{"compound": "VSi2", "space_group": "Fddd, #70", "method": "r2SCAN", "calculated E_gap [eV]": 0.00, "experiment": "VSi2 (P6222): band gap 0 eV (a metal, no gap)"}
{"compound": "AcBiSb2O8", "space_group": "C2, #5", "method": "G0W0 with spin-orbit coupling", "calculated E_gap [eV]": 4.52}
{"compound": "ordered CsI1.5Br0.5", "space_group": "C2/m, #12", "method": "r2SCAN+rVV10", "calculated E_gap [eV]": 1.85}
{"compound": "W2TcAsSe5", "space_group": "Cm, #8", "method": "HSE06", "calculated E_gap [eV]": 1.44}
{"compound": "Ba2(CN2)F2", "space_group": "Fmm2", "method": "HSE06", "calculated E_gap [eV]": 3.83}
{"compound": "TlPbF3", "space_group": "R3c, #161", "method": "HSE06", "calculated E_gap [eV]": 4.72}
{"compound": "Cs2RbAlCl6", "space_group": "Fm-3m, #225", "method": "r2SCAN", "calculated E_gap [eV]": 5.46}
{"compound": "Cs2GaSbCl6", "space_group": "Fm-3m, #225", "method": "HSE06", "calculated E_gap [eV]": 0.84}
{"compound": "Ba2AcN2Cl", "space_group": "Cm, #8", "method": "HSE06", "calculated E_gap [eV]": 1.54}
{"compound": "Sc3SbO6", "space_group": "P-3, #147", "method": "GW (G0W0@r2SCAN)", "calculated E_gap [eV]": 5.19}
{"compound": "Ba3LaP3", "space_group": "R3c, #161", "method": "HSE06", "calculated E_gap [eV]": 1.54}
{"compound": "CsSbSCl2", "space_group": "Cm", "method": "r2SCAN+rVV10", "calculated E_gap [eV]": 0.71}
{"compound": "B2 MgTl", "method": "r2SCAN", "calculated E_gap [eV]": 0.00, "experiment": "band gap 0 eV (a metal, no gap)"}
{"compound": "rhombohedral Cr2S3", "method": "HSE06", "calculated E_gap [eV]": 1.34, "experiment": "band gap 0.98 eV (powder, UV-Vis absorption)"}
{"compound": "Ca3Pd2Zn4Ga5", "space_group": "Immm, #71", "method": "r2SCAN", "calculated E_gap [eV]": 0.00}
{"compound": "tetragonal scheelite BiVO4", "space_group": "I4_1/a, #88", "method": "DD-r2SCANH with spin-orbit coupling", "calculated E_gap [eV]": 3.35}